Calculations on 8H-SiC with PBE yield a theoretical band gap of 1.78 eV. Measurements on it find a band gap of 2.8 eV (8-layer polytype, optical).
Calculations on tetragonal TiHfO4 [I-4m2] (+2% uniaxial strain along [001]) with GW (G0W0@PBE) yield a theoretical band gap of 4.10 eV. Measurements on TiHfO4 (orthorhombic, Pbcn) find an optical gap of 3.42 eV (film, annealed, indirect allowed transition, XPS Hf:Ti 0.38:0.62, optical absorption).
With r2SCAN, we obtain for Ge3Si [C2/m] a theoretical band gap of 0.55 eV.
Calculations on β-Si3N4 (-2.4% biaxial strain in the (0001) plane) with PBEsol yield a theoretical band gap of 3.73 eV. In experiments on unstrained Si3N4 (amorphous), the band gap is 5.0 eV (stoichiometric).
With r2SCAN+D3(BJ)-ATM, we obtain for Nb4As3P [Cm] a theoretical band gap of 0.00 eV.
Calculations on Rb3Na2Br5 [I4/mmm] (at 2 GPa) with SCAN yield a theoretical band gap of 4.67 eV.
Calculations on orthorhombic W10GeSi5 [Fmm2] (+2.4% uniaxial strain along [010]) with r2SCAN+rVV10 yield a theoretical band gap of 0.00 eV.
With GW (G0W0@PBE), we obtain for tetragonal AlInP2 [P-4m2] a theoretical band gap of 2.25 eV. Experimentally, Al0.5In0.5P (alloy, F-43m) has a smallest direct gap of 2.69 eV (film, 5 K).
Calculations on hexagonal In2Mg2O5 [P63/mmc] (+2% biaxial strain in the (11-20) plane, other dimensions held) with PBEsol yield a theoretical band gap of 1.21 eV.
Calculations on tetragonal CrN [I4/mmm] (+2% uniaxial strain along [001]) with PBEsol yield a theoretical band gap of 0.00 eV.
Calculations on monoclinic Mo2Ta2SeTe7 [Pm] (+0.75% biaxial strain in the (001) plane) with r2SCAN+rVV10 yield a theoretical band gap of 0.00 eV.
Calculations on trigonal Al10MoW [P312] (+2% biaxial strain in the (0001) plane) with PBEsol yield a theoretical band gap of 0.00 eV.
With GW (G0W0@LDA), we obtain for trigonal Al2InP3 [P3m1] (at 2 GPa) a theoretical band gap of 1.83 eV.
With LDA, we obtain for orthorhombic TiZrPb2O6 [Pmm2] (+1% biaxial strain in the (010) plane) a theoretical band gap of 2.19 eV.
Calculations on monoclinic FeBiSc2O6 [Cm] with PBEsol yield a theoretical band gap of 1.09 eV.
With B3LYP, we obtain for tetradymite-type Sb2SeTe2 [R-3m] (remark: doubtful: the step to a band edge, which was taken from another method's bands, may not hold here) a theoretical band gap of 0.00 eV. In the lab, it shows a band gap of 0.34 eV (296 K, optical transmission).